DFT results

V4Cr2N3 in C2 by DFT-PBEsol -> volume per atom 10 Å^3/atom
ZrInAl2 in I-4m2 by MACE-MPA-0 (machine-learned potential) -> formation energy -0.3 eV per atom
MoAs in P4/nmm, lattice parameters set to MoSi values by DFT-r2SCAN -> average nearest-neighbor distance 2.482 Å, As-site bond length averaged over the 14 nearest neighbours 2.801 Å
YCuSn in P63mc by DFT-r2SCAN -> formation energy -0.7 eV per atom
CaMg2Ga2N4 in Cm, on the lattice of CaMg2Al2N4 by HSEsol -> calculated direct band gap 3.080 eV
Nb3Ga2 in P4/mbm by optB88-vdW -> average DOS within approximately ±0.2 eV of the Fermi level 0.424 states/eV per atom
In2GaAl2P5 in R3m by DFT-PBEsol (remark: doubtful) -> ⟨ε_∞⟩ 9.835, mean κ_lat (T = 300 K) 29.01 W/mK, κ_ph(300 K) perpendicular to the c axis 34.84 W/mK, κ_L along the c axis at 300 K 17.36 W/mK, isotropic average of the lattice thermal conductivity tensor at 300 K in the absence of isotopic disorder 29.32 W/mK, orientationally averaged refractive index in the long-wavelength limit 3.136
LuAg2GaS4 in I-4 by DFT-PBEsol -> calculated electronic band gap 1.6 eV
Mn3SnGe2 in P6/mmm by DFT-PBEsol -> volume per atom 15 Å^3/atom
Ti6Si2C in P-62m by MACE-MPA-0 (machine-learned potential) -> formation energy -0.6 eV per atom
In4S2Te3Se in P1, +2% biaxial (010) strain at constant perpendicular cell length by DFT-HSE06 (remark: without LO-TO splitting) -> highest optical phonon frequency at Γ 342 cm^-1
BaCaSnO4 in Cmcm, lattice parameters set to BaSrSnO4 values by DFT-PBEsol (remark: without LO-TO splitting) -> highest optical phonon frequency at Γ 734 cm^-1
Au2CrO2 in P-3m1, +1% biaxial (0001) strain at constant perpendicular cell length by MS-PBEl (remark: doubtful) -> average DOS within approximately ±0.2 eV of the Fermi level 0.362 states/eV per atom
Fe4Pt5 in I4/mmm by MACE-MPA-0 (machine-learned potential) (remark: without LO-TO splitting) -> highest optical phonon frequency at Γ 215 cm^-1
La2AuZnAg2 in Cm by DFT-PBEsol (remark: doubtful: the cell and its end members may not have kept one structure) -> energy relative to the composition-weighted average of La2AuAg3 and La2AuZn3 in their Pmm2 forms -15.16 meV per atom
Ga3P2Bi in P3m1 by vdW-DF -> average DOS within approximately ±0.2 eV of the Fermi level 0.161 states/eV per atom
AgGeSiP3 in Cm by PET-OMAD-S (machine-learned potential) -> VRH shear modulus G 36.80 GPa, E_Hill 96.54 GPa, polycrystalline Poisson's ratio ν (Hill average) 0.312, longitudinal sound speed in the polycrystalline material 5.652 km/s, transverse elastic wave velocity in the polycrystal 2.957 km/s, Θ_D (elastic) 363.9 K
Sr2Sc2Si2PN5 in P1 by DFT-PBEsol -> volume per atom 15 Å^3/atom
CaC2-II in C2/c by DFT-PBEsol -> Θ_D (elastic) 376.1 K
AuIrSe2 in R-3m by WC -> calculated direct band gap 1.054 eV
ZrP2 in P6/mmm by HISS -> calculated electronic band gap 0.0 eV
CaPtAl in P4/nmm by DFT-PBEsol -> volume per atom 21 Å^3/atom; vs experimental value: CaPtAl (Pnma): volume 19.82 Å³/atom (293 K, diffraction)
La2FeAlO6 in I4/m by HLE17 (remark: not the ground state) -> largest local spin magnetic moment μ_spin 0.983 Bohr magnetons
V2Mn in I4/mmm, -1% (110) biaxial strain by DFT-HSE06 -> volume per atom 12 Å^3/atom
ZrWB4 in Immm by PET-OMat-S (machine-learned potential) (remark: without LO-TO splitting) -> highest optical phonon frequency at Γ 807 cm^-1
GaAl2Sb3 in P31m by DFT-r2SCAN -> density 4.625 g/cc, average nearest-neighbor distance 2.664 Å, lattice parameter a 7.523 Å, lattice parameter c 7.163 Å, Sb-site bond length averaged over the 4 nearest neighbours 2.669 Å
NiCu2Sn4 in C2/m, -1% axial strain in the [001] direction by DFT-PBEsol -> volume per atom 19 Å^3/atom
MoAuAl in I4mm by rSCAN -> average DOS within approximately ±0.2 eV of the Fermi level 0.475 states/eV per atom, average v_F 4.447 10⁵ m/s
Rb3LaCl6 in R-3 by optPBE-vdW (remark: doubtful) -> hole effective mass m_h* harmonically averaged over directions 5.685 mₑ
MgRh5 in R32, external pressure of 3 GPa by DFT-r2SCAN -> relative volume change -1.296 %
ilmenite-type ZnTiO3 in R-3, -1.2% biaxial strain in the (0001) plane by DFT-HSE06 -> calculated electronic band gap 4.8 eV; vs experimental value: unstrained ZnTiO3 (R-3): band gap 3.1 eV
Ta2VIr3Rh3Zn3 in Imm2 by DFT-HSE06 -> formation energy -0.7 eV per atom